DFT results

| Crystal | Space group | System | Functional | Remark | Result | observed |
|---|---|---|---|---|---|---|
| Ba3Sc2Cu2O5Te2 | I4/mmm | - | PBEsol | - | volume 18 Å³/atom | - |
| MgInIBrCl | Pmmm | - | TPSSh | doubtful: the cell and its end members may not have kept one structure | energy of mixing from MgInBr2Cl and MgInI2Cl in the P4/mmm structure 4.042 meV/atom | - |
| BaZnBO3F | P-6 | - | r2SCAN+D3(BJ)-ATM | - | volume 14 Å³/atom | volume = 13.59 Å³/atom (diffraction) |
| CaAg4P2 | Cmmm | - | LDA | - | volume 17 Å³/atom | - |
| Sn3PbTe4 | Pm-3m | - | r2SCAN | - | energy of mixing from PbTe and SnTe in the Fm-3m structure 5.632 meV/atom | - |
| ScLu2AlO6 | C2/m | - | SG4 | - | volume 11 Å³/atom | - |
| KPtF6 | R-3 | - | rVV10 | doubtful: it includes the strain energy of another functional's geometry | formation energy -1.9 eV/atom | - |
| Mg2C3 | C2/m | +2.4% uniaxial strain along [001] | HSE06 | - | lowest optical phonon at the zone centre (negative if imaginary) 234.1 cm⁻¹ | - |